Computed values

We ran r²SCAN on Bi<sub>5</sub>VTi<sub>10</sub> (space group I422, #97) and found that its largest atomic moment is 1.51 μB, its magnetisation is 0.00 T, its size of the spin polarisation at Fermi level is 0.00 % and its lead of parallel spins over the best other order is -74 meV per magnetic atom. We ran HSE on V<sub>2</sub>TlSbO<sub>8</sub> (space group Pnma, #62) and found that its electronic permittivity is 3.58, its lowest optical vibration at Γ is 28 cm⁻¹ and its highest vibration at Γ, with the longitudinal shift is 1089 cm⁻¹. When TaCu<sub>3</sub>Te<sub>2</sub>Se<sub>2</sub> (space group Cmm2, #35) is calculated with r²SCAN+rVV10, the bulk modulus is 40 GPa. We ran r²SCAN on Re<sub>2</sub>N (space group P6<sub>3</sub>/mmc, #194) and found that its bulk modulus is 420 GPa. In the lab, Re2N (P63/mmc) shows a bulk modulus of 401 GPa (powder, experimental bulk modulus from cited work). We ran r²SCAN on a PbMgCa(013) slab (space group Pnma, #62) and found that its surface energy is 0.72 J/m2. We ran r²SCAN+rVV10 on Al<sub>3</sub>Zn<sub>3</sub>Sc<sub>2</sub> (space group Pmmm, #47) and found that its elongation of the equilibrium shape is 1.03, its flatness of the equilibrium shape is 1.028, its share of the equilibrium shape on its main form of face is 23 %, its mean surface energy of the equilibrium shape is 1.64 J/m², its formation energy of a 5 nm particle is -0.189 eV per atom and its sphericity of the equilibrium shape is 0.96. We ran r²SCAN+U on HfIn<sub>7</sub>Cu<sub>16</sub>O<sub>32</sub> (space group C2, #5) and found that its density is 7.24 g/cm³, its energy above competing phases is 41 meV/atom and its states at Fermi level is 0.13 per eV per atom. We ran HSEsol on Bi<sub>16</sub>ZnAu<sub>12</sub>La<sub>11</sub> (space group P1, #1) and found that its density is 11.30 g/cm³ and its energy above competing phases is 44 meV/atom. We ran r²SCAN+rVV10 on MgRuGe (space group P4/nmm) and found that its bulk modulus is 108 GPa. We ran HSE on AlSiSe (space group R-3m, #166) and found that its calculated least direct gap is 2.35 eV. We ran HSE on AlInCu<sub>2</sub>S<sub>4</sub> (space group I-4, #82) and found that its calculated band gap is 2.11 eV. When the neutral point defect V<sub>Pd</sub> in AlPd<sub>3</sub>La<sub>3</sub> (space group Cmcm, #63) (palladium-rich environment) is calculated with r²SCAN, the formation energy is 2.02 eV. When ZnBeO2 (space group Pna21) is calculated with r²SCAN, the formation energy is -2.28 eV/atom. When GdBaO<sub>2</sub> (space group R-3m, #166) is calculated with r²SCAN, the bulk modulus is 104 GPa. When NaCa2IO6 (space group P21/c) is calculated with r²SCAN+rVV10, the density is 4.35 g/cm³, the energy above competing phases is -39 meV/atom and the cohesive energy is 4.47 eV/atom. When DyAsTe (space group Pnma, #62) is calculated with optB86b-vdW (remark: 4f levels left out), the calculated band gap is 0.23 eV. We ran HSE on vacancy-ordered double perovskite rubidium hexabromopalladate and found that its calculated band gap is 1.30 eV. When ScSbO4 (space group Pbcn) is calculated with r²SCAN+rVV10, the formation energy is -2.59 eV/atom. When TaRh6In5 (space group Cmmm) is calculated with r²SCAN, the volume is 16.4 Å³/atom. When double perovskite strontium iron tungstate is calculated with r²SCAN, the density is 6.86 g/cm³, the energy above competing phases is 6 meV/atom and the cohesive energy is 6.00 eV/atom. We ran r²SCAN on Sn<sub>3</sub>Zr<sub>5</sub>S (space group P6<sub>3</sub>/mcm, #193) and found that its elongation of the equilibrium shape is 1, its flatness of the equilibrium shape is 1.21, its share of the equilibrium shape on its main form of face is 50.3 %, its mean surface energy of the equilibrium shape is 1.55 J/m², its formation energy of a 5 nm particle is -0.730 eV per atom and its sphericity of the equilibrium shape is 0.96. We ran r²SCAN on Ba24RuMo7O48 (space group P-1) (remark: the magnetic order is undecided) and found that its magnetic moment is 0.03 μB/atom. When ZnCd<sub>3</sub>S<sub>4</sub> (space group P-43m, #215) is calculated with QSGW with the vertex, the band gap by QSGW with the vertex is 2.84 eV and the least direct gap by QSGW with the vertex is 2.84 eV. We ran r²SCAN on Cu5Au6 (space group I4/mmm) and found that its mean energy of a set of vacancies is 0.59 eV.